Simulation summary

[PBEsol+U] trigonal CsLuZnF6 (P312): calculated bandgap = 5.40 eV
[MACE-MPA-0 (machine-learned potential)] tetragonal RuIrNi2Cu8 (I4/mmm): frequency of the lowest Γ-point optical mode (negative values denote imaginary frequencies) = 70.89 cm⁻¹
[PBEsol+DMFT] rhombohedral Cr5Al2CN2 (R-3m), on the lattice of Ti5Al2CN2: largest screened d-shell local moment in the paramagnetic phase = 3.076 μB, instantaneous d-shell moment (maximum over sites) = 3.383 μB
[vdW-DF-C09] ZnIn2GeO6 (R3): m_e* = 0.18 m₀
[MACE-MPA-0 (machine-learned potential)] monoclinic AgGaSe2O8 (C2/m) (remark: without LO-TO splitting): top zone-centre optical mode = 843 cm⁻¹
[SevenNet-l3i5 (machine-learned potential)] In4AlAs4Sb (Imm2): Hill-averaged shear modulus G_H = 20.14 GPa, polycrystalline Young's modulus (Hill) = 53.16 GPa, ν_VRH = 0.320, empirically predicted hardness H_V = 3.042 GPa, longitudinal wave velocity of the polycrystalline aggregate = 3.864 km/s, polycrystalline transverse sound velocity = 1.990 km/s
[hybrid DFT (HSE06)] spinel CdIn2O4 (Fd-3m), at 8 GPa: calculated direct gap E_g,dir = 2.835 eV
[DFT-PBEsol] cubic VO2 (Fm-3m), on the lattice of WO2: calculated bandgap = 0.00 eV; vs measured: unstrained VO2 (monoclinic M1, P21/c): band gap 0.6 eV
[DFT (LDA)] monoclinic Ti5TeS3 (Cm) (remark: doubtful: it includes the strain energy of another functional's geometry): formation energy = -1.33 eV atom⁻¹
[HSE06+D3] CO2-III (Cmce): calculated bandgap = 8.33 eV
[DFT-PBEsol] trigonal Ta2HfSiC4 (P3m1): V/N = 13.3 A^3/atom
[SevenNet-0 (machine-learned potential)] tetragonal V2MnIr9 (P4/mmm) (remark: not the ground state): formation energy = -0.35 eV atom⁻¹